Co1 Sn4 [Ccce]
functional: r2SCAN
volume: 22.6 Å³ per atom

Ba1 Te4 U1 [C2/m]
functional: PBEsol
lattice constant a: 15.98 Å
lattice constant b: 6.245 Å
lattice constant c: 10.23 Å
density: 7.499 g/cm³
mean distance to the nearest neighbour: 3.099 Å
β of the conventional cell: 129.8 °
expt.: b = 6.304 Å (100 K, X-ray diffraction, on the paper's own axes)

Ba1 Sn2 Te3(101̄0) surface [P3̄m1], 15.9 Å film
functional: HSE06
ionization potential: 4.69 eV

Ga5 O8 Zn1 [I4̄m2], point defect Va(O)× (next to 4 Ga), 28-atom cell, from the pure elements
functional: PBEsol
remark: doubtful: it relaxed to a cell whose proportions differ from the given one's by over 8%
defect formation energy: 4.08 eV

Ag3 Zr2(100) surface [P4/nmm], 3.5 Å film
functional: r2SCAN
computed band gap: 0.00 eV

2H-YCuO2 [P63/mmc], (11-20) surface, 3.5 Å film
functional: PBEsol
surface energy: 0.86 J/m²

Pt5In, (010) film, about 8 Å thick ({110} on the underlying cubic axes), with Pd for the outermost Pt
functional: HSE06
density of states within about 0.2 eV of the Fermi level: 0.703 states/eV per atom

Bi1 I2 O2 Y1 [P4mm], point defect Va(I)× (next to 1 Bi, 8 I, 4 O and 4 Y), 24-atom cell, from the pure elements
functional: r²SCAN+D3(BJ)
defect formation energy: 3.98 eV